BaBiPO6 (P312) by SevenNet-0 (machine-learned potential) -> enthalpy of formation -1.8 eV/atom
YPd5Te (P4/mmm) by HSEsol -> theoretical VBM–CBM gap 0.0 eV
C2Cl4N3As (Cmcm) by rVV10 -> softest optical mode frequency at q = 0 (negative if unstable) 35.88 cm^-1
MgHg5S2Te4 (P3m1), +1.2% biaxial strain in the (0001) plane by TM -> strain energy 1.860 meV per atom, mean biaxial stress (tension positive) 0.808 GPa
alpha-germanium monoselenide (Pnma) by DFT-r2SCAN -> theoretical lowest direct bandgap 1.034 eV [experiment: smallest direct gap 1.15 eV (single crystal, room-temperature absorption)]
VHg (Pm-3m) by SCAN+rVV10 (remark: not the ground state) -> cell volume per atom 17 Å3/atom
Ba2Pt3CuSn4 (P-4m2), +4.5% [001] uniaxial strain by DFT-r2SCAN -> density of states N(E) averaged over approximately EF ± 0.2 eV 0.503 states/eV per atom, uniaxial stress (tension positive) 3.032 GPa
Li10SiP2Se12 (P42mc), +0.5% [100] uniaxial strain by PET-OMat-S (machine-learned potential) -> strain energy 0.049 meV per atom, uniaxial stress (tension positive) 0.136 GPa
CaIn2Sb (P4/mmm) by sX-LDA -> density of states N(E) averaged over approximately EF ± 0.2 eV 0.403 states/eV per atom
W2Se3Te (P-6m2) by DFT-HSE06 -> theoretical VBM–CBM gap 1.2 eV
Pd2Pt6Si (Immm), -1% [010] uniaxial strain by DFT-r2SCAN -> density of states N(E) averaged over approximately EF ± 0.2 eV 0.978 states/eV per atom, strain energy 1.040 meV per atom, uniaxial stress (tension positive) -2.394 GPa
Rb2AlGaS4 (C2) by DFT-PBEsol -> enthalpy of formation -1.2 eV/atom
La2FeRhO6 (R-3) by DFT-HSE06 -> theoretical VBM–CBM gap 2.4 eV
Cr2GaN (R3m), ferromagnetic by vdW-DF-C09 -> density of states N(E) averaged over approximately EF ± 0.4 eV 1.040 states/eV per atom, near-EF spin polarization 5.96 %, largest single-site spin moment (m_max) 0.200 Bohr magnetons [experiment: Cr2GaN (P63/mmc): ordered moment 1.56 μB (for Cr, 6 K, neutron powder diffraction)]
V2Ir3Hg (P4/mmm) by DFT-r2SCAN -> theoretical VBM–CBM gap 0.0 eV
SbGaCl6 (R-3) by LDA (VWN) -> theoretical lowest direct bandgap 2.091 eV
Na4TeO5 (I4) by DFT-HSE06 -> a-axis length 7.302 angstrom, unit cell dimension c 4.854 angstrom, density ρ 3.843 g/cm3, avg. NN distance rNN 2.054 angstrom
SnGe3Te4 (Pmmm) by PET-OMAD-S (machine-learned potential) -> softest optical mode frequency at q = 0 (negative if unstable) -67.86 cm^-1
In3Te4 (R-3m), +3% uniaxial strain along [0001] by r²SCAN+D3(BJ) -> theoretical VBM–CBM gap 0.0 eV
Au3BrI2 (Imm2) by WC (remark: doubtful: the gap is so narrow that the bands may be crossed or inverted) -> theoretical VBM–CBM gap 0.1 eV
Cd5S4Se (I4/m), -2% [001] uniaxial strain by TM -> median optical transition energy 4.567 eV, strain energy 3.517 meV per atom, uniaxial stress (tension positive) -2.623 GPa
K2InScI6 (R3) by DFT-PBEsol -> enthalpy of formation -1.3 eV/atom
C8H8BrNSe2 (P21), at p = 2 GPa by HSE06+D3(BJ) -> average electron effective mass 1.91 m₀
RhCoAl2 (Pm-3m) by DFT-PBEsol -> density ρ 7.324 g/cm3, avg. NN distance rNN 2.480 angstrom, a-axis length 5.806 angstrom
Sr2PdI (P21/m) by MS1 -> density of states N(E) averaged over approximately EF ± 0.2 eV 0.387 states/eV per atom
CsCrS2 (Immm) by WC -> density of states N(E) averaged over approximately EF ± 0.2 eV 0.556 states/eV per atom, near-EF spin polarization 99.06 %, largest single-site spin moment (m_max) 2.938 Bohr magnetons
Fe2Rh5Ni (I4/mmm) by DFT-r2SCAN (remark: doubtful) -> a-axis length 5.358 angstrom, unit cell dimension c 7.315 angstrom, density ρ 10.83 g/cm3, avg. NN distance rNN 2.633 angstrom
YbCd2P2 (P-3m1) by MACE-MPA-0 (machine-learned potential) -> bulk modulus B0 62 GPa
CoRh6Ni (I4/mmm), at the lattice parameters of CoRh6Pt by DFT-PBEsol -> density of states N(E) averaged over approximately EF ± 0.4 eV 1.579 states/eV per atom, near-EF spin polarization -1.95 %, largest single-site spin moment (m_max) 1.844 Bohr magnetons
Ag6Cu2Zn (Fmmm) by PET-OMat-S (machine-learned potential) -> enthalpy of formation 0.0 eV/atom
ZnHgS2 (P3m1), at p = 2 GPa by SCAN -> cell volume per atom 22 Å3/atom
Nb3SnTe6 (P6322) by MACE-MPA-0 (machine-learned potential) (remark: without LO-TO splitting) -> highest Γ-point phonon frequency 246 cm^-1